Q: What does r2SCAN give for Al (P6/mmm)?
A: The volume is 16.5 Å³ per atom.
Experimentally, Al (Fm-3m) has a volume of 16.60 Å³/atom (diffraction).

Task: estimate the HISS result for TaIr$_{2}$In (I4/mmm).
Answer: volume 15.9 Å³ per atom

Q: What does r2SCAN give for Cd$_{4}$Hg$_{2}$S$_{4}$TeSe (P1)?
A: The volume is 27.6 Å³ per atom.

Task: estimate the r2SCAN-L result for TiAgAl$_{3}$ (P3m1).
Answer: volume 18.1 Å³ per atom

Task: estimate the LDA result for Al$_{2}$Ga$_{2}$N$_{2}$AsSb (Pmm2).
Answer: volume 17.3 Å³ per atom

Q: What does HSE06 give for SrPb$_{5}$Se$_{6}$ (C2/m) (at 1.5 gigapascals)?
A: The volume is 28.9 Å³ per atom.

Q: What does PBEsol give for AlNbO$_{4}$ (Cmmm)?
A: The volume is 10.3 Å³ per atom.

Task: estimate the LAK result for SrCa$_{2}$CuN (P4/mmm).
Answer: volume 25.0 Å³ per atom

Task: estimate the r2SCAN+rVV10+SOC result for Ge$_{2}$F$_{2}$IBr (Cc).
Answer: volume 23.9 Å³ per atom

Task: estimate the CHGNet 0.3.0 (machine-learned potential) result for CuSnF$_{6}$ (P$\bar{1}$).
Answer: volume 14.1 Å³ per atom
Experimentally, CuSnF6 (P-1) has a volume of 13.44 Å³/atom (diffraction).

Task: estimate the r2SCAN result for GaAl$_{4}$N$_{2}$P$_{3}$ (I$\bar{4}$m2) (-1.2% biaxial strain parallel to (001)).
Answer: volume 15.6 Å³ per atom

Task: estimate the GAM result for SrSiO$_{3}$ (Pm$\bar{3}$m).
Answer: volume 10.2 Å³ per atom
Experiment gives SrSiO3 (C2/c) a volume of 14.87 Å³/atom (293 K, diffraction).

Task: estimate the SevenNet-l3i5 (machine-learned potential) result for Mg2LaBiO6 (R-3).
Answer: volume 14.2 Å³ per atom

Task: estimate the PBEsol result for Ti3RuCd2 (P4/mmm).
Answer: volume 16.8 Å³ per atom

Task: estimate the HSE06 result for ordered Ge$_{0.2}$Si$_{0.8}$ (I$\bar{4}$m2).
Answer: volume 20.6 Å³ per atom

Task: estimate the r2SCAN+rVV10 result for SrCuRuGe$_{2}$ (I$\bar{4}$m2).
Answer: volume 18.7 Å³ per atom

Q: What does rigid-ion Morse (force field) give for rutile SnO$_{2}$ (P4$_{2}$/mnm) (-1% biaxial strain parallel to (110))?
A: The volume is 11.8 Å³ per atom.
Experimentally, unstrained SnO2 (P42/mnm) has a volume of 11.92 Å³/atom (diffraction).

Q: What does PBEsol give for MoNbAl$_{2}$ (P4/mmm)?
A: The volume is 15.7 Å³ per atom.

Task: estimate the vdW-DF-cx result for MgLaAg$_{2}$ (Fm$\bar{3}$m).
Answer: volume 23.0 Å³ per atom

Task: estimate the rVV10 result for Ta$_{2}$MoVS$_{8}$ (Pmm2).
Answer: volume 19.3 Å³ per atom

Q: What does r2SCAN give for ordered AuSn$_{0.5}$Ge$_{0.5}$As (P1)?
A: The volume is 23.6 Å³ per atom.

Q: What does HSE06 give for SrPtSi$_{3}$ (I4mm)?
A: The volume is 18.4 Å³ per atom.

Task: estimate the r2SCAN+D3(BJ) result for BAl$_{3}$P$_{3}$As (P3m1).
Answer: volume 18.7 Å³ per atom

Task: estimate the HISS result for ordered Mg$_{0.25}$Cd$_{0.25}$Hg$_{0.5}$Te (P$\bar{4}$2m).
Answer: volume 34.4 Å³ per atom